Benchmark for Cs2MgSn3Se8 (P212121)

### Density
| source | value | notes |
|---|---|---|
| r2SCAN+rVV10 | 4.56 g/cm³ | calculated |
| measured | 4.553 g/cm³ | orthorhombic, calculated from X-ray cell |

### Band gap
| source | value | notes |
|---|---|---|
| G0W0 from r2SCAN, plus r2SCAN's shift by spin-orbit coupling, on the r2SCAN+rVV10 structure | 2.62 eV | calculated |
| GLLB-SC, on the r2SCAN+rVV10 structure | 2.56 eV | calculated |
| r2SCAN with spin-orbit coupling, on the r2SCAN+rVV10 structure | 1.61 eV | calculated |
| r2SCAN meta-GGA | 1.76 eV | calculated |
| PBEsol-1/2, on the r2SCAN+rVV10 structure | 2.02 eV | calculated |
| r2SCAN+D3 | 1.71 eV | calculated |
| optB86b-vdW | 1.07 eV | calculated |
| G0W0 from r2SCAN, on the r2SCAN+rVV10 structure | 2.69 eV | calculated |
| PBE0 | 3.16 eV | calculated |
| r2SCANh, on the r2SCAN+rVV10 structure | 2.21 eV | calculated |
| DFT-LDA | 0.95 eV | calculated |
| MS2 | 1.72 eV | calculated |
| DFT (PBE) | 1.34 eV | calculated |
| DFT (PBEsol) | 1.15 eV | calculated |
| measured | 1.92 eV | orthorhombic |

### Volume
| source | value | notes |
|---|---|---|
| DFT-LDA | 30.59 Å³/atom | calculated |
| HSEsol | 33.6 Å³/atom | calculated |
| r2SCANh | 35.1 Å³/atom | calculated |
| vdW-DF3-opt2 | 32.72 Å³/atom | calculated |
| DFT (PBEsol) | 32.89 Å³/atom | calculated |
| PBE+D3 | 32.9 Å³/atom | calculated |
| vdW-DF2 | 37.33 Å³/atom | calculated |
| DFT (PBE) | 37.46 Å³/atom | calculated |
| r2SCAN+rVV10 | 33.21 Å³/atom | calculated |
| r2SCAN0 | 34.99 Å³/atom | calculated |
| optB88-vdW | 33.72 Å³/atom | calculated |
| AM05 | 36.55 Å³/atom | calculated |
| PBE0 | 36.8 Å³/atom | calculated |
| r2SCAN meta-GGA | 35.11 Å³/atom | calculated |
| measured | 33.29 Å³/atom | 293 K, diffraction |